Simulation summary

Within WC, AlIn3O6 (space group R3) (remark: doubtful: it includes the strain energy of another functional's geometry) is found to have a ΔHf of -1.94 eV per atom. Within PBE, NaLiVO2 (space group Cm) (+0.75% strain applied along the [010] axis) is found to have an a of 5.167 Å, a cell parameter along the b axis of 2.979 Å, a c-axis length of 8.165 Å, a mass density of 2.983 g cm⁻³, an average nearest-neighbour interatomic distance of 2.076 Å and a smallest first-neighbour distance of lithium of 1.978 Å. B2NAs (space group P3m1) was studied in PBEsol, where its bulk modulus B0 equals 193 GPa. Ti3CN2 (space group P-3m1) (+3% shear, axes [0001] and [11-20]) was studied in PBE, where its density of states within about 0.2 eV of the Fermi energy equals 0.390 states/eV per atom, its strain-induced change in total energy equals 5.506 meV/atom and its tangential stress equals 5.990 GPa. hexagonal Ge2Sb2Te5 (space group P-3m1) was studied in LDA (remark: without LO-TO splitting), where its highest optical phonon frequency at Γ equals 172 cm-1. When Ge2Sb2Te5 (alloy, P-3m1) is measured, the highest zone-centre phonon is 173.4 cm⁻¹ (Raman scattering at 633 nm). Within CHGNet 0.3.0 (machine-learned potential), trigonal Te (space group P3121) (-1% (0001) biaxial strain) (remark: doubtful: it relaxed to a cell whose proportions differ from the given one's by over 8%) is found to have a strain-induced change in total energy of 0.420 meV/atom and a ⟨σ∥⟩ (tension positive) of -0.172 GPa. Within PBE, Hf2SnSe6 (space group Immm) (P = 4 GPa) is found to have an average volume per atom of 23.2 Å3/atom. Hf4Ti4Si5 (space group Cmmm) was studied in PBE, where its a equals 8.094 Å, its cell parameter along the b axis equals 8.774 Å, its c-axis length equals 6.752 Å, its mass density equals 7.244 g cm⁻³, its average nearest-neighbour interatomic distance equals 2.640 Å and its smallest first-neighbour distance of hafnium equals 2.685 Å. ZrHfGe2S8 (space group Immm) was studied in r²SCAN (remark: doubtful: it includes the strain energy of another functional's geometry), where its ΔHf equals -0.86 eV per atom. Within PET-OMat-S (machine-learned potential), Ta3VN4O4 (space group Cm) (remark: without LO-TO splitting) is found to have a highest optical phonon frequency at Γ of 925 cm-1. A two-dimensional (2D) nanosheet of GaTe was studied in LDA, where its frequency of the lowest Γ-point optical mode (negative values denote imaginary frequencies) equals 42.88 cm-1. Within r²SCAN, Hf2ZrO6 (space group Immm) is found to have a ΔHf of -3.81 eV per atom. KCu3VS4 (space group P-43m) was studied in HSEsol, where its magnetization M equals 0.11 Bohr magnetons per atom. Ta3NbS8 (space group Pmm2) was studied in PBEsol, where its theoretical band gap equals 0.00 eV. Within PBEsol, Ti2CoNiSi2 (space group Amm2) (+3% (010) biaxial strain) is found to have a density of states within about 0.4 eV of the Fermi energy of 0.743 states/eV per atom, a strain-induced change in total energy of 23.43 meV/atom and a ⟨σ∥⟩ (tension positive) of 9.343 GPa. Within SevenNet-0 (machine-learned potential), HgBe3S4 (space group P3m1) is found to have a frequency of the lowest Γ-point optical mode (negative values denote imaginary frequencies) of 40.83 cm-1. Within PBE+D4, GaAlO3 (space group Cm) (-1.5% (001) biaxial strain) is found to have a theoretical band gap of 3.26 eV. In experiments on GaAlO3 (alloy, R-3c), the band gap is 6.45 eV (film, XPS energy-loss onset). Ca4ZnO5 (space group I4/m) was studied in rigid-ion Morse (force field) (remark: without LO-TO splitting), where its highest optical phonon frequency at Γ equals 563 cm-1. BN (space group Fmm2) (-2.4% strain applied along the [100] axis) was studied in rVV10, where its average volume per atom equals 9.0 Å3/atom. Experimentally, unstrained BN (F-43m) has a volume of 5.91 Å³/atom (diffraction). InAl3S6 (space group Cm) was studied in LDA, where its theoretical band gap equals 1.13 eV. Within MACE-MPA-0 (machine-learned potential), TiNb2N3 (space group I4/mmm) is found to have a frequency of the lowest Γ-point optical mode (negative values denote imaginary frequencies) of 48.25 cm-1. Cu2AlGaS4 (space group I-4) (-3% (001) biaxial strain) was studied in PBE0, where its theoretical band gap equals 3.21 eV. MgCd2Se3 (space group P21) ([010] axis strained by +1%, remaining dimensions unchanged) was studied in mBJ, where its hole conductivity effective mass (directional harmonic mean) equals 0.594 m_0. CuNbO3 (space group R3c) was studied in PBE, where its ΔHf equals -1.89 eV per atom. MoMnNi2 (space group P4/mmm) was studied in r²SCAN (remark: not the ground state; doubtful), where its Fermi velocity averaged over the Fermi surface equals 3.951 10⁵ m/s. Fe5Pt3Ni2 (space group P4/mmm) (P = 10 GPa) was studied in PBEsol, where its a equals 2.591 Å, its c-axis length equals 17.76 Å, its mass density equals 13.68 g cm⁻³, its average nearest-neighbour interatomic distance equals 2.505 Å, its smallest first-neighbour distance of iron equals 2.448 Å and its largest Fe–ligand distance in the first coordination shell equals 2.623 Å. Within PBE, HfZrNb2O8 (space group P-4m2) (+3% (001) biaxial strain) is found to have a relative change in the (001) interplanar spacing of -1.246 %. Within PBE, Mn2FeZnC (space group P4/mmm) (+0.8% strain applied along the [001] axis) is found to have an a of 3.870 Å, a c-axis length of 3.785 Å, a mass density of 7.122 g cm⁻³, an average nearest-neighbour interatomic distance of 2.072 Å, a smallest first-neighbour distance of carbon of 1.892 Å and a largest C–ligand distance in the first coordination shell of 1.935 Å. Within MACE-MPA-0 (machine-learned potential), VMoSi4 (space group F222) (remark: without LO-TO splitting) is found to have a highest optical phonon frequency at Γ of 425 cm-1. NiAs-type CrTe (space group P63/mmc) was studied in LDA, where its density of states within about 0.2 eV of the Fermi energy equals 0.642 states/eV per atom, its Fermi velocity averaged over the Fermi surface equals 3.573 10⁵ m/s, its spin polarization near the Fermi level equals 35.14 % and its largest local spin magnetic moment μ_spin equals 3.269 Bohr magnetons. Measurements on CrTe (P63/mmc) find an ordered moment of 2.45 μB (NiAs type, for Cr). Sn2Si4CGe5 (space group P1) was studied in revTPSS (remark: doubtful: it includes the strain energy of another functional's geometry), where its ΔHf equals 0.15 eV per atom. Within LDA, a two-dimensional (2D) nanosheet of Sb2Te3 (+0.5% in-plane biaxial strain) is found to have a theoretical minimum direct energy gap of 0.892 eV.